{"formula": "BaZnAgGe2", "sg": "I-4m2, no. 119", "xc": "PET-OMAD-S (machine-learned potential)", "bulk modulus B_0 [GPa]": 61}
{"formula": "MgCdSSe", "sg": "P3m1, no. 156", "case": "1.5 GPa", "xc": "AM05", "electron effective mass [m_0]": 0.17}
{"formula": "Cs2HgSnTe4", "sg": "I-42m, no. 121", "xc": "PBEsol", "volumetric mass density [g/cm3]": 5.973, "average nearest-neighbor distance [Å]": 3.037, "a-axis lattice constant [Å]": 9.016, "c [Å]": 7.493, "avg. NN distance at the Cs site (10 neighbors) [Å]": 3.827}
{"formula": "ScZrRuRh", "sg": "F-43m, no. 216", "xc": "AM05", "density of electronic states g(E) within roughly 0.2 eV on either side of the Fermi level [states/eV per atom]": 0.351}
{"formula": "Mn2FeSn", "sg": "F-43m", "experiment": "Mn2FeSn (alloy, P63/mmc): saturation moment per atom 1.045 μB (5 K, neutron powder diffraction)", "xc": "rMGGAC", "remark": "doubtful", "magnetization M [μB/atom]": 0.3}
{"formula": "CdZn3S2Se2", "sg": "Amm2, no. 38", "xc": "PBEsol", "remark": "doubtful", "mean high-frequency relative permittivity": 6.881, "polarization-averaged long-wavelength refractive index": 2.623}
{"formula": "MgLaAu2Zn2", "sg": "P-3m1, no. 164", "xc": "rev-vdW-DF2", "heat of formation [eV/atom]": -0.6}
{"formula": "HfTi3C2N2", "sg": "P4/mmm, no. 123", "xc": "GFN1-xTB (tight binding)", "isotropic shear modulus μ (Hill approximation) [GPa]": 123.2, "E_Hill [GPa]": 312.7, "single-crystal elastic constant C11 [GPa]": 419.9, "single-crystal elastic constant C12 [GPa]": 108.1, "single-crystal elastic constant C13 [GPa]": 127.2, "single-crystal elastic constant C33 [GPa]": 468.8}